Calculated properties

Q: What does strained cells' stresses (r²SCAN+rVV10) give for Al2CaP2 [P63/mmc, no. 194]?
A: The longitudinal (P-wave) modulus fed into AMSET is 145 GPa.

As measured, Ag2O11V4 (C2/m) has a volume of 12.13 Å³/atom (diffraction).
Task: estimate the r²SCAN+rVV10 result for ε-Ag2O11V4.
Answer: atomic volume 11.7 Å3/atom